Calculated properties

1. Ag2F (P-3m1), (11-20) surface, 7.2 Å film: r²SCAN theoretical E_g 0.00 eV; vs experimental value: bulk Ag2F (P-3m1): band gap = 0 eV (a metal, no gap)
2. TiSnSe4 (P-3m1): rev-vdW-DF2 N(E) within ~0.4 eV of E_F 0.295 states/eV per atom
3. ordered Hf0.5Zr0.5O2 (Pmmn, orthorhombic): r²SCAN (remark: doubtful: it includes the strain energy of another functional's geometry) E_form -3.82 eV per atom
4. Nb4LiNaO10 (C2/m, monoclinic): r²SCAN N(E) within ~0.4 eV of E_F 0.185 states/eV per atom
5. BiInPCl (R3m, rhombohedral), 2D sheet, 1 layer: DFT-LDA (remark: doubtful) work function Φ 5.47 eV
6. YRh2Ge2 (I4/mmm), (100) surface, 8.2 Å film: r2SCAN+rVV10 N(E) within ~0.2 eV of E_F 0.535 states/eV per atom
7. SnKAs(10-10) surface (P63mc, hexagonal), 10.7 Å film: HSE work function Φ 3.05 eV
8. PTaC2(11-20) surface (R3m, rhombohedral), 9.1 Å film: GGA-PBEsol (remark: doubtful: the cells may differ in a second way, such as a distortion that only some of them made, so their differences needn't come from the stated change) ⟨d_NN⟩ 1.872 Å, smallest interatomic separation 1.757 Å
9. ordered Mg0.5Zn0.5Se, thin film exposing the (11-20) face, about 8 Å thick ({110} on the underlying cubic axes): GGA-PBEsol lattice parameter a 7.070 Å, length of lattice vector b 7.112 Å, ⟨d_NN⟩ 2.432 Å, height difference Δz between the highest and lowest atoms 6.712 Å
10. Hg2MgTe3 (I-4m2, tetragonal): r²SCAN electron band mass 0.05 m₀
11. NiPtGeSi(100) surface (P21, monoclinic), 4.9 Å film: GGA-PBEsol (remark: doubtful: it includes the strain energy of another functional's geometry) surface energy σ 0.86 J/m^2
12. Pt2Co5Fe7 (Cmmm, orthorhombic): GGA-PBE cell volume per atom 12.4 Å³ per atom
13. Bi3LiNa2S6 (C2/m, monoclinic): GGA-PBE D_calc 5.111 g cm⁻³, ⟨d_NN⟩ 2.840 Å, lattice parameter a 7.012 Å, length of lattice vector b 12.14 Å, lattice parameter c 7.062 Å, conventional unit-cell parameter β 109.4 °
14. ordered Sb2Se0.5Te2.5, neutral Sb vacancy (next to 1 Se and 5 Te) in a sheet, 20-atom cell: PBEsol+D3(BJ) (remark: doubtful) work function Φ 5.11 eV
15. cuprite Cu2O(111) surface, 5.0 Å film: GGA-PBE ⟨d_NN⟩ 1.859 Å, extent of the slab's atomic coordinates along the surface normal 4.044 Å, smallest interatomic separation 1.837 Å
16. t-Se, neutral H at an interstitial site, under +3% of biaxial strain in the (0001) plane, 27-atom cell, from the pure elements: DFT-LDA (remark: doubtful: it includes the strain energy of another functional's geometry) E_f 0.45 eV
17. ordered CsBr0.5Cl0.5 (Fm-3m, cubic): GGA-PBE cell volume per atom 40.5 Å³ per atom
18. MgTe (F-43m), (110) surface, 11.5 Å film: GGA-PBE ⟨d_NN⟩ 2.771 Å, extent of the slab's atomic coordinates along the surface normal 9.550 Å, smallest interatomic separation 2.740 Å
19. CoNiGeSi (Pmn21): optB86b-vdW (remark: doubtful: it includes the strain energy of another functional's geometry) E_form -0.40 eV per atom
20. InS (C2/m, monoclinic), 2D sheet, 3 layers: PET-OMat-S+D3(BJ) (machine-learned potential) cleaving energy 0.60 J/m^2
21. Sn2CGe(11-20) surface (R3m, rhombohedral), 4.0 Å film: GGA-PBE ⟨d_NN⟩ 2.236 Å, extent of the slab's atomic coordinates along the surface normal 3.299 Å, smallest interatomic separation 2.081 Å
22. Nb3W5 (Im-3m): r²SCAN N(E) within ~0.4 eV of E_F 0.482 states/eV per atom, shear modulus (VRH average) 102.3 GPa, Young's modulus (Voigt–Reuss–Hill average) 271.7 GPa, elastic tensor component C11 435.7 GPa, elastic tensor component C12 174.9 GPa, elastic tensor component C44 87.00 GPa
23. ordered W0.5Mo0.5Te2 (Cm, monoclinic): rev-vdW-DF2 cell volume per atom 25.6 Å³ per atom
24. rhombohedral MoS2, under +1.5% of biaxial strain in the (0001) plane: PBE+D3(BJ) lattice parameter a 3.199 Å, lattice parameter c 17.82 Å; vs experimental value: unstrained MoS2 (molybdenite-3R, R3m): a = 3.16, c = 18.45 Å
25. SnGeSi (Imm2, orthorhombic): GGA-PBEsol lattice parameter a 4.142 Å, length of lattice vector b 4.160 Å, lattice parameter c 17.67 Å, D_calc 4.786 g cm⁻³, ⟨d_NN⟩ 2.516 Å, minimum interatomic distance excluding H atoms 2.423 Å
26. GaInSSe (P63mc, hexagonal): rVV10 electron band mass 0.10 m₀
27. W3Hf3C5 (Cm, monoclinic), substitutional Ta on the Hf site (site 1 of 2), 11.1% Ta: LAK N(E) within ~0.4 eV of E_F 0.341 states/eV per atom
28. BiSbSeTe2 (R3m, rhombohedral), 2D sheet, 2 layers: HSE06@PBE theoretical E_g 0.66 eV
29. BiSbSe3 (R3m, rhombohedral): MACE-MPA-0+D3(BJ) (machine-learned potential) E_form -0.38 eV per atom
30. NaNCO (Cm, monoclinic): optB88-vdW harmonic average of the effective mass of holes over crystal directions 2.463 m₀
31. ordered WS0.25Se1.75 (Pm, monoclinic), substitutional P on the Se site (site 2 of 7), 1 in 14: DFT-LDA (remark: doubtful: it includes the strain energy of another functional's geometry) energy of substitution 1.22 eV
32. Mo3TiC2N2 (P-3m1, trigonal), substitutional P on the C site, 25% P: DFT-LDA lattice parameter a 2.877 Å, lattice parameter c 11.37 Å, avg. dopant–NN distance (6 neighbors) 2.417 Å, change in average atomic volume 4.489 %